Computed values

DFT (r2SCAN) predicts that a (010) film of Ni2GeSi (about 12 Å thick (on the ordered crystal's own axes)) has a density of states within about 0.2 eV of the Fermi level of 0.485 states/eV per atom.
DFT (PBE) gives ordered In0.5Al0.5N [P3m1, #156] a lattice constant a of 3.340 Å and a lattice constant c of 16.44 Å.
DFT (PBEsol) gives a (001)-oriented cobalt monoboride surface [Pnma, #62] (5.8 Å film) a density of states within about 0.2 eV of the Fermi level of 0.850 states/eV per atom.
DFT (r2SCAN) predicts that an aluminum dopant on a silicon site in Zn2SiGeAs4 [I-4, #82] (1 in 4) has a lattice constant a of 5.627 Å, a lattice constant c of 11.17 Å, a mean distance from the doped site to its 4 nearest neighbours of 2.436 Å and a change in volume per atom of 0.543 %.
RPBE gives the neutral chlorine vacancy in ordered KI0.75Cl0.25 [Pm-3m, #221] (32-atom cell) (remark: doubtful: the moment doesn't fit the electron count, so bands are partly filled on this k-mesh) a net spin moment of the cell of 0.749 μB and a largest spin moment on one atom of 0.077 μB.
In experiments on Zr0.5Ti0.5O2 (alloy, Pbcn), the band gap is 3.65 eV (diffuse reflectance at room temperature). DFT (LDA) predicts that ordered Zr0.5Ti0.5O2 [I-4m2, #119] has a theoretical band gap of 2.2 eV.
MS2 predicts that AlGa5As6 [P31m, #157] has an energy of mixing from GaAs and AlAs in the P63mc structure of 0.771 meV/atom.
DFT (PBEsol) gives ordered Ge0.5Si0.5O2 [C2, #5] (remark: doubtful) a hole mass (harmonic mean over directions) of 5.013 m_e.
DFT (PBEsol) predicts that a vanadium dopant on a titanium site in cubic perovskite strontium titanate (12.5% V) (remark: doubtful) has a net spin moment of the cell of 0.333 μB and a largest spin moment on one atom of 0.217 μB.
DFT (PBE) predicts that a (001) thin film of nickel monosilicide (about 11 Å thick) has a lattice constant a of 3.335 Å, a lattice constant b of 5.200 Å, a mean distance to the nearest neighbour of 2.285 Å and a height between the outermost atoms of 9.956 Å.
DFT (LDA) predicts that Sb3O7F [Cmmm, #65] has a density of states within about 0.4 eV of the Fermi level of 0.086 states/eV per atom.
DFT (PBE) gives the (11-20) surface of In5NP2As2 [R3m] (4.2 Å film) a surface energy of 0.3 J/m².
DFT (r2SCAN) predicts that a molybdenum dopant on a titanium site (site 3 of 3) in HfTi3Si3Ge [Pm, #6] (1 in 12) has a lattice constant a of 5.073 Å, a lattice constant b of 3.690 Å, a lattice constant c of 6.646 Å, a mean distance from the doped site to its 7 nearest neighbours of 2.665 Å and a change in volume per atom of -0.400 %.
vdW-DF2 gives a (100)-oriented TiNiSi2 surface [Pmn21, #31] (3.8 Å film) a density of states within about 0.2 eV of the Fermi level of 0.613 states/eV per atom.
DFT (PBE) gives a (010)-oriented RuTiO4 surface [Cmmm, #65] (10.0 Å film) a surface energy of 0.6 J/m².
DFT (PBEsol) gives the (111) surface of cubic Ag2O [Pn-3m] (5.4 Å film) an ionization energy of 5.4 eV.
PET-OMat-S (machine-learned potential) predicts that a neutral Te vacancy (next to 3 Cd and 1 Mg) in MgCdTe2 [R3m] (28-atom cell, from the pure elements) has a formation energy of 2.8 eV.
DFT (PBE) gives Au2AgPd [P-6m2] a theoretical band gap of 0.0 eV.
DFT (PBEsol) predicts that the neutral tellurium vacancy in ordered ZnSe0.5Te0.5 [R3m, #160] (under +0.5% of biaxial strain in the (0001) plane ({111} on the underlying cubic axes), 28-atom cell, from the pure elements) has a formation energy of 2.7 eV.
PET-OMat-S (machine-learned potential) gives Co2Ni2Al3In [I4mm] a volume of 13 Å³ per atom.
DFT (r2SCAN) gives the (101) surface of KNi2S2 [I4/mmm] (3.7 Å film) (remark: doubtful: it includes the strain energy of another functional's geometry) a surface energy of 0.4 J/m².
revPBE gives LiMg2Pt [R-3m, #166] (under +2% of biaxial strain in the (111) plane) a density of states within about 0.4 eV of the Fermi level of 0.359 states/eV per atom.
DFT (r2SCAN) gives In substituting for Ge (next to 2 Ge and 2 Si) in Ge2Si3 [P-1] (1 in 16) a lattice constant a of 3.914 Å, a lattice constant b of 5.556 Å, a lattice constant c of 10.38 Å, a mean distance from the doped site to its 4 nearest neighbours of 2.554 Å and a change in volume per atom of 1.113 %.
DFT (LDA) gives In substituting for Ga in Ti2Ga [P63/mmc] (1 in 12) a substitution energy of 1.0 eV.
When undoped MgSiO3 (enstatite, Pbca) is measured, the band gap is 8.8 eV (300 K, normal-incidence specular reflectance). revPBE gives a fluorine dopant on an oxygen site (site 2 of 3) in magnesium metasilicate [C2/m, #12] (1 in 18) a theoretical widest gap near the Fermi level of 3.633 eV and a theoretical gap between filled and empty levels of 0.000 eV.
DFT (PBEsol) predicts that a neutral palladium-on-germanium antisite (next to 6 Pd and 3 Ti) in TiPdGe [P31m, #157] (27-atom cell) has a mean outward shift of the defect site's first shell of neighbours of 0.024 Å and a largest shift of a host atom of 0.150 Å.
DFT (PBE) gives a neutral magnesium-on-titanium antisite in inverse spinel magnesium orthotitanate [Imma, #74] (28-atom cell) a mean outward shift of the defect site's first shell of neighbours of 0.093 Å and a largest shift of a host atom of 0.118 Å.
optB86b-vdW predicts that Cd substituting for Al (site 4 of 6) in Al2PAs [P3m1] (1 in 24) (remark: doubtful) has a net spin moment of the cell of 0.480 μB and a largest spin moment on one atom of 0.039 μB.
DFT (PBEsol) predicts that As substituting for Se (next to 3 Sn) in a sheet of TiSn2Se6 (1 in 18) has a work function of 5.7 eV.
SevenNet-0 (machine-learned potential) predicts that a carbon dopant on a nitrogen site (next to 3 Ge) in Zr3Ge3N8 [R3, #146] (1 in 16) has a substitution energy of 1.6 eV.
MACE-MPA-0 (machine-learned potential) predicts that ZrV [Pm-3m, #221] has an energy of mixing from V and Zr in the Im-3m structure of 153.5 meV/atom.
hybrid DFT (HSE06) gives a neutral native nitrogen interstitial in ScGaAl2N4 [Pm, #6] (32-atom cell) (remark: doubtful) a theoretical widest gap near the Fermi level of 1.924 eV.